Computed values

## DySmMn8C2 (P6/mmm)
GGA-PBE results
volume: 13.2 Å³/atom

## ZnO (F-43m), -0.8% uniaxial strain along [111]
rigid-ion Morse (force field) results
remark: without LO-TO splitting
highest zone-center phonon frequency: 477 cm-1
measured: ZnO (P63mc): highest zone-centre phonon = 552 cm⁻¹ (the silent B1 mode, at 10 K, by inelastic neutron scattering, on a single crystal)

## BaFe2TiO6 (barium iron titanium oxide) (R3), [0001] axis strained uniaxially by -1%
SCAN results
computed band gap: 1.53 eV

## NiBr2 (R-3m)
rev-vdW-DF2 results
largest spin moment on one atom: 1.346 μB
measured: ordered moment = 2 μB (for Ni)

## L12 Au3Pd (Pm-3m)
r²SCAN results
bulk modulus: 160 GPa

## TaC (P-6m2), on the lattice of TaN
GGA-PBEsol results
mean distance to the nearest neighbour: 2.218 Å
mean distance from the C site to its 6 nearest neighbours: 2.218 Å

## TaNbC2 (tantalum niobium carbide) (P-6m2), +1.2% equibiaxial strain in (11-20)
GGA-PBE results
volume: 11.8 Å³/atom

## HfSnO4 (hafnium tin oxide) (Cmmm)
DFT-LDA results
volume: 12.2 Å³/atom

## Ba2RuSnO6 (barium ruthenium tin oxide) (P4/mmm)
GGA-PBE results
density of states within about 0.2 eV of the Fermi level: 0.317 states/eV per atom

## HfZrO4 (hafnium zirconium oxide) (Pc), [100] axis strained uniaxially by +1%
GGA-PBE results
computed band gap: 3.80 eV

## BaSrCdAs2 (barium strontium cadmium arsenide) (P3m1)
GGA-PBEsol results
elastic constant C44: 23.17 GPa

## Ga3InO6 (gallium indium oxide) (Cm)
RPBE results
volume: 12.8 Å³/atom

## HgBiS2 (mercury bismuth sulfide) (P3m1)
GGA-PBEsol results
density of states within about 0.2 eV of the Fermi level: 0.540 states/eV per atom
mean Fermi velocity: 3.259 10⁵ m/s

## CaMgZnN2 (P2/c)
GGA-PBEsol results
mean electron effective mass: 0.17 m_e

## NbHf7Si8 (niobium hafnium silicide) (Pmmm)
PET-OMAD-S (machine-learned potential) results
volume: 17.0 Å³/atom

## In2GaP2As (P3m1)
MACE-MPA-0 (machine-learned potential) results
shear modulus (Hill average): 27.15 GPa
Young's modulus (Hill average): 71.21 GPa
elastic constant C11: 103.8 GPa
elastic constant C12: 44.59 GPa
elastic constant C13: 37.82 GPa
elastic constant C33: 118.2 GPa

## SbBiSeTe2, sheet
GGA-PBE results
formation energy: -0.23 eV/atom

## intermetallic CeZrNi4 (F-43m), [111] axis strained uniaxially by +2%
LAK results
density of states within about 0.2 eV of the Fermi level: 1.312 states/eV per atom

## YIn2GaO6 (yttrium indium gallium oxide) (R3)
GGA-PBE results
volume: 12.8 Å³/atom

## GeSiCSn (R3m), -2.4% equibiaxial strain in (10-10)
GGA-PBE results
volume: 18.5 Å³/atom

## Ge5Si11 (Pm), -1% equibiaxial strain in (001)
PBE+rVV10L results
computed smallest direct gap: 0.406 eV

## CuCo2S4 (Fd-3m)
r²SCAN results
volume: 15.0 Å³/atom
measured: volume = 15.14 Å³/atom (diffraction)

## CuPt-ordered In2PAs (R3m)
GGA-PBE results
formation energy: -0.25 eV/atom

## intermetallic MnBi (P6_3/mmc), ferromagnetic configuration
GGA-PBE results
lattice constant a: 4.312 Å
lattice constant c: 5.754 Å
density: 9.459 g/cm³
mean distance to the nearest neighbour: 2.875 Å
measured: MnBi (NiAs type, P63/mmc): a = 4.28, c = 6.11 Å, density = 9040 kg/m³, or 9.04 g/cm³

## Al6NP3Sb2 (P3m1), at 1.5 gigapascals
SCAN results
density of states within about 0.4 eV of the Fermi level: 0.082 states/eV per atom

## Si6GeC5 (P31m), -1.5% uniaxial strain along [11-20]
r²SCAN results
mean transverse strain: 0.217 %

## PbGe9 (lead germanide) (Imm2)
GGA-PBEsol results
volume: 24.5 Å³/atom

## Ti2NbN3 (P-3m1)
GGA-PBE results
remark: doubtful: it includes the strain energy of another functional's geometry
formation energy: -1.49 eV/atom

## Al2GaP2As (Cm)
GGA-PBEsol results
lattice constant a: 17.00 Å
lattice constant b: 3.914 Å
lattice constant c: 7.830 Å
density: 3.413 g/cm³
mean distance to the nearest neighbour: 2.376 Å
β of the conventional cell: 103.3 °

## VCoSi (vanadium cobalt silicide) (F-43m)
r²SCAN results
computed band gap: 0.80 eV

## SnGe2S3 (Immm)
GGA-PBE results
formation energy: -0.26 eV/atom

## Ga2PAs (P3m1), -2% biaxial strain in the (10-10) plane
GGA-PBEsol results
remark: without LO-TO splitting
highest zone-center phonon frequency: 367 cm-1